Simulation summary

DFT (r2SCAN) predicts that K3Al2(PO4)3 (Pna2_1, no. 33) has a V/N of 15.5 Å^3/atom. DFT (r2SCAN) predicts that Sc4InSiN2 (P-6m2, no. 187) has a V/N of 16.1 Å^3/atom. DFT (r2SCAN) gives La2SbS5Br (Pnma) a V/N of 24.7 Å^3/atom. DFT (r2SCAN) gives Cs2B4O5(OH)4·H2O (P-1, no. 2) a V/N of 11.8 Å^3/atom. r2SCAN+rVV10 predicts that Cs8HI4Br3 (R-3m, no. 166) has a V/N of 50.1 Å^3/atom. DFT (r2SCAN) predicts that Ca5LaZn6 (Cmmm, no. 65) has a V/N of 24.8 Å^3/atom. DFT (r2SCAN) predicts that Ba5Al9 (R-3m) has a V/N of 27.9 Å^3/atom. DFT (r2SCAN) predicts that CoPt5 (P4/mmm, no. 123) has a V/N of 14.7 Å^3/atom. r2SCAN+rVV10 gives SnO (tin monoxide) (Pbcm, no. 57) a V/N of 17.7 Å^3/atom. As measured, SnO (P4/nmm) has a volume of 17.46 Å³/atom (diffraction). DFT (r2SCAN) gives ZrRhIrGa (I-4m2, no. 119) a V/N of 15.7 Å^3/atom. DFT (r2SCAN) gives LaRh2GaSi (P4/nmm, no. 129) a V/N of 18.1 Å^3/atom. DFT (r2SCAN) predicts that Tl2MgHfO6 (R3, no. 146) has a V/N of 12.7 Å^3/atom. DFT (r2SCAN) gives Cr7Se8 (C2/m, no. 12) a V/N of 19.6 Å^3/atom. In the lab, it shows a volume of 18.64 Å³/atom (diffraction). DFT (r2SCAN) predicts that Li4NdTm3Se8 (R-3m, no. 166) has a V/N of 23.1 Å^3/atom. r2SCAN+rVV10 predicts that BaLaAuTeSe2 (Cmcm, no. 63) has a V/N of 30.8 Å^3/atom. r2SCAN+rVV10 predicts that CsPbHoBr6 (P312) has a V/N of 41.2 Å^3/atom. DFT (r2SCAN) predicts that Ba4Ag2Au (C2/m, no. 12) has a V/N of 41.9 Å^3/atom. DFT (r2SCAN) predicts that ZrGa2 (I41/amd) has a V/N of 17.7 Å^3/atom. In the lab, ZrGa2 (Cmmm) shows a volume of 17.69 Å³/atom (diffraction). DFT (r2SCAN) gives LaZrGe3 (P6_3/mmc, no. 194) a V/N of 22.3 Å^3/atom. DFT (r2SCAN) gives Sr2Au4Zn3Sn (P-4m2, no. 115) a V/N of 22.1 Å^3/atom. DFT (r2SCAN) gives Pd3PtIn2 (Cmmm, no. 65) a V/N of 16.5 Å^3/atom. r2SCAN+U+rVV10 predicts that CoICl (Pna21) has a V/N of 30.7 Å^3/atom. DFT (r2SCAN) predicts that CsRb2AgF6 (P2_1/c, no. 14) has a V/N of 20.8 Å^3/atom. DFT (r2SCAN) gives AuP2 (C2/c) a V/N of 18.6 Å^3/atom.